Computed values

## GaAl3N4 (P3m1), +1.5% uniaxial strain along [0001], other dimensions held
r²SCAN results
computed lowest direct band-gap energy E_dir: 3.722 eV
experiment: Al0.75Ga0.25N (alloy, wurtzite, P63mc): band gap = 5.25 eV (film, 300 K, deep-UV photoluminescence)

## Ge1 K2 Mg3 P4 (C222)
r²SCAN results
volume: 24.6 Å^3/atom

## ordered Cs0.5Rb0.5H2N (Pm)
B3PW91 results
computed lowest direct band-gap energy E_dir: 3.725 eV

## I3 Sb1 Zn3 (Pm)
r2SCAN+D3(BJ)-ATM results
hole effective mass (harmonic mean over directions): 0.274 m_e

## Sn3Ge2Te10 (P-3m1)
r2SCAN+rVV10 results
remark: doubtful: it relaxed to a cell whose proportions differ from the given one's by over 8%; without LO-TO splitting
highest optical phonon frequency at Γ: 184 cm^-1

## I6 Mg1 Rh1 Tl1 (P312)
revPBE0 results
B0: 12 GPa

## As1 Ga1 Ni6 (P4/mmm)
r²SCAN results
heat of formation: -0.22 eV atom⁻¹

## Cu3 Ge1 Zn2 (R-3m)
r²SCAN results
(ρλ)_c: 11.40 10⁻¹⁶ Ω m²

## As2 Li2 Na1 Y1 (P-3m1)
PBEsol on HSE06 bands + SOC results
300 K electron mobility averaged over x, y and z: 60.09 cm²/Vs
basal-plane electron mobility at 300 K: 68.24 cm²/Vs
electron mobility (∥ c, 300 K): 43.77 cm²/Vs
hole mobility μh at 300 K (averaged over directions): 111.3 cm²/Vs
basal-plane hole mobility at 300 K: 53.63 cm²/Vs
μh along c at 300 K: 226.6 cm²/Vs

## ordered Ba0.5Sr0.5Y2O4 (F-43m)
GAM results
hole effective mass (harmonic mean over directions): 1.696 m_e
Hill shear modulus: 37.09 GPa
polycrystalline Young's modulus (Hill): 99.16 GPa
highest zone-center phonon frequency of the computed cell: 540.6 cm^-1
mixing energy relative to BaY2O4 and SrY2O4 in the Fd-3m structure: 2.675 meV/atom
Poisson's ratio (Voigt–Reuss–Hill average): 0.337

## β-BeO, -0.5% strain applied along the [001] axis
PBEsol on HSE06 bands + SOC results
300 K electron mobility averaged over x, y and z: 431.5 cm²/Vs
electron mobility μe in the loading direction at T = 300 K: 480.9 cm²/Vs
mean electron mobility transverse to the applied stress at 300 K: 406.8 cm²/Vs

## ordered Cd0.25Zn0.75Se0.25Te0.5S0.25 (Pm)
PBEsol results
effective mass of electrons: 0.09 m_e